Computed values

1. B2 C8 Hg1 N8 in P-3m1, no. 164: PET-MAD-S 1.6+D3(BJ) (machine-learned potential) volume per atom 16.8 A^3/atom
2. Ir1 Mn1 in Pmma, no. 51: PBEsol (remark: not the ground state; doubtful) volume per atom 12.2 A^3/atom; vs experiment: Ir1 Mn1 (P4/mmm): volume 13.53 Å³/atom (diffraction)
3. O3 Sn1 Sr1 in Cmcm, no. 63: PBEsol+D3 volume per atom 13.2 A^3/atom; vs experiment: O3 Sn1 Sr1 (Pnma): volume 13.13 Å³/atom (diffraction)
4. Al2 Fe1 Ir2 Ni1 Ti2 in P-4m2, no. 115: PBEsol volume per atom 13.2 A^3/atom
5. ilmenite NiTiO3 in R-3: PBEsol (remark: not the ground state) volume per atom 9.8 A^3/atom; vs experiment: volume 10.11 Å³/atom (diffraction)
6. Li1 Na1 O2 in P-6m2, no. 187: r2SCAN+D3(BJ)-ATM volume per atom 10.7 A^3/atom
7. Bi2 Sn1 Zn1 in R3m, no. 160: HSE06 volume per atom 34.6 A^3/atom
8. Cs3RbO4 in C2: PBEsol volume per atom 24.3 A^3/atom
9. Cu1 Ni1 in C2/m, no. 12: PBEsol volume per atom 10.8 A^3/atom
10. C6 Nb1 Ta3 Ti2 in P3m1, no. 156: PBEsol volume per atom 10.6 A^3/atom
11. Re2 S2 Se1 Te1 in Imm2, no. 44: PBEsol volume per atom 19.7 A^3/atom
12. Cu2GeS2Te in Imm2, -1% uniaxial strain along [010]: r2SCAN-L volume per atom 21.0 A^3/atom